Simulation summary

| compound | space group | case | functional | result | measured |
|---|---|---|---|---|---|
| InGaN2 | #156 | uniaxial [1-100] strain of -2.4% | DFT (PBE) | a-axis lattice constant 3.345 Å; c-axis length 11.17 Å; theoretical density 6.418 g/cc; avg. NN distance r_NN 2.027 Å; d_min(Ga–first shell) 1.945 Å; longest Ga–X distance (X = first-shell neighbor) 2.048 Å | - |
| AlB7N8 | #187 | P = 3 GPa | r2SCAN+D3(BJ) | a-axis lattice constant 2.594 Å; c-axis length 25.15 Å; theoretical density 2.432 g/cc; avg. NN distance r_NN 1.498 Å; d_min(Al–first shell) 1.498 Å; longest Al–X distance (X = first-shell neighbor) 1.498 Å | - |
| HfVSe4 | #65 | uniaxial [100] strain of +1% | DFT (PBEsol) | a-axis lattice constant 8.734 Å; unit cell dimension b 8.786 Å; c-axis length 3.577 Å; theoretical density 6.598 g/cc; avg. NN distance r_NN 2.498 Å; d_min(Hf–first shell) 2.578 Å | - |
| Nb2O5 | #11 | uniaxial [100] strain of +1.2% | PBE+D3(BJ) | a-axis lattice constant 6.767 Å; unit cell dimension b 3.797 Å; c-axis length 7.011 Å; theoretical density 4.901 g/cc; avg. NN distance r_NN 1.845 Å; d_min(O–first shell) 1.718 Å | unstrained Nb2O5 (phase not stated): density 4.47 g/cm³ |
| AlPS4 | #112 | - | PBE+D3(BJ) | a-axis lattice constant 5.682 Å; c-axis length 8.664 Å; theoretical density 2.211 g/cc; avg. NN distance r_NN 2.099 Å; minimum Al–neighbor distance d_min 2.261 Å | - |
| monoclinic HfO2 | P21/c | -2% biaxial strain in the (001) plane | DFT (PBE) | a-axis lattice constant 5.061 Å; unit cell dimension b 5.104 Å; c-axis length 5.437 Å; theoretical density 10.07 g/cc; avg. NN distance r_NN 2.059 Å; d_min(O–first shell) 2.023 Å | HfO2 (P21/c): a = 5.117, b = 5.175, c = 5.291 Å (on the paper's own axes); unstrained HfO2 (monoclinic, P21/c): density 10.3 g/cm³ (powder) |
| Ti3Co3GeSi2 | #174 | - | DFT (PBEsol) | a-axis lattice constant 6.025 Å; c-axis length 3.674 Å; theoretical density 6.459 g/cc; avg. NN distance r_NN 2.398 Å | - |
| SnSiGe2 | Cm | +1% uniaxial strain along [100] | DFT-LDA | a-axis lattice constant 21.36 Å; unit cell dimension b 4.078 Å; c-axis length 7.065 Å; theoretical density 5.022 g/cc; avg. NN distance r_NN 2.448 Å; d_min(Sn–first shell) 2.569 Å | - |